We ran DFT-r2SCAN on WMoIr2Ru4 (#38) and found that its volume is 14.1 Å³/atom.
We ran DFT-HSE06 on corundum-type V2O3 (R-3c) (remark: doubtful) and found that its computed band gap is 0.71 eV. When V2O3 (monoclinic, antiferromagnetic insulator, C2/c) is measured, the band gap is 0.75 eV (single crystal, optical conductivity).
We ran DFT-r2SCAN on In3AlP2As2 (#156) and found that its elastic constant C33 is 138.2 GPa, its elastic constant C44 is 27.69 GPa, its Poisson's ratio (Hill average) is 0.284, its Vickers hardness (empirical estimate) is 5.085 GPa, its longitudinal speed of sound in a polycrystal is 4.862 km/s and its transverse speed of sound in a polycrystal is 2.672 km/s.
When HfScIr2 (#225) is calculated with DFT-HSE06, the density of states within about 0.2 eV of the Fermi level is 0.664 states/eV per atom and the mean Fermi velocity is 5.449 10⁵ m/s.
When LiBi4Nb3O14 (C2/c) (+3% shear strain between [001] and [010]) is calculated with DFT-r2SCAN, the electron effective mass is 1.40 m_e.
We ran DFT-HSE06 on ZnN6 (#5) (-1% (001) biaxial strain) and found that its longest distance from N to its first shell of neighbours is 1.220 Å and its strain normal to the (001) plane is 0.625 %.
We ran PBEsol+D3 on Ca2Sr2SiGe (#115) (P = 4.5 GPa) and found that its volume is 29.1 Å³/atom.
We ran WC on La2YIn3S6 (#12) and found that its hole mass (harmonic mean over directions) is 0.348 m_e.
When Na2ScTiO4 (#10) (+1.6% (001) biaxial strain) is calculated with PBEsol+DMFT, the largest lasting moment of a d shell in the paramagnet is 0.934 μB and the largest instantaneous moment of a d shell is 1.326 μB.
We ran PET-OMat-S (machine-learned potential) on NiCuZn2Se4 (#121) and found that its elastic constant C44 is 21.24 GPa, its Poisson's ratio (Hill average) is 0.376, its longitudinal speed of sound in a polycrystal is 3.880 km/s, its transverse speed of sound in a polycrystal is 1.730 km/s and its elastic Debye temperature is 208.0 K.
We ran DFT-PBEsol on RuNiCo4 (#12) and found that its density is 9.335 g/cm³, its mean distance to the nearest neighbour is 2.417 Å, its lattice constant a is 7.939 Å, its lattice constant b is 4.535 Å, its lattice constant c is 4.731 Å and its β of the conventional cell is 124.3 °.
When stannic fluoride (#15) (P = 2 GPa) is calculated with rVV10, the electron effective mass is 0.46 m_e.